According to PBEsol, tetragonal AuCuAl₄ (I422, No. 97) has a lattice parameter along the a axis of 6.150 Å and a cell parameter along the c axis of 5.035 Å.
At the LDA level, cubic CuTe (Fm3̄m, No. 225) shows an electronic density of states near the Fermi level (within about 0.2 eV) of 0.500 states/eV per atom and an average Fermi velocity of 9.648 10⁵ m/s.
In the lab, LiGaSe2 (Pna21) shows a band gap of 3.13 eV (295 K, optical transmittance). At the GW (G₀W₀@PBE) level, LiGaSe2 (P-4m2) shows a calculated band gap E_g of 2.48 eV.
According to LDA, monoclinic ordered Mg₀.₅Cd₀.₅ZnSiO₄ (C2, No. 5) (remark: doubtful) has a hole conductivity effective mass (directional harmonic mean) of 2.821 m₀.